Hf₂V₃Os (R-3m) was studied in WC, where its volume per atom equals 15.9 Å3/atom.
Within r2SCAN, Na4LiI5 (R-3m) (+2% biaxial strain in the (11-20) plane) is found to have a volume per atom of 33.0 Å3/atom.
In the lab, CuZn (Pm-3m) shows a volume of 12.77 Å³/atom (diffraction). Within r2SCAN, β-brass (CuZn) (Pm-3m) is found to have a volume per atom of 12.5 Å3/atom.
Within MACE-MPA-0 (machine-learned potential), Na₂ZnSnSe₄ (I-42m) (at 1 gigapascals) is found to have a volume per atom of 24.5 Å3/atom.
LiMnPO (Pmma) was studied in BEEF-vdW, where its volume per atom equals 13.2 Å3/atom.
Pb₃Se₂Te (P31m) was studied in N12, where its volume per atom equals 38.4 Å3/atom.
Within MACE-MPA-0 (machine-learned potential), TiOF2 (P4/mmm) is found to have a volume per atom of 14.5 Å3/atom.
Within PBEsol, SnSbSe₂ (P2₁/m) is found to have a volume per atom of 26.5 Å3/atom.
Within r2SCAN+D3(BJ), K₂CdTiO₄ (I-4) is found to have a volume per atom of 16.9 Å3/atom.
Ba₅In (P4/mmm) (-1% [100] uniaxial strain) was studied in PBEsol, where its volume per atom equals 51.0 Å3/atom.
NbAl6 (C2/m) was studied in HSE06, where its volume per atom equals 16.6 Å3/atom.
In the lab, BaAg2As2 (I4/mmm) at ambient pressure shows a volume of 23.02 Å³/atom (295 K, diffraction). BaAg₂As₂ (I4/mmm) (at 2 gigapascals) was studied in LDA, where its volume per atom equals 21.5 Å3/atom.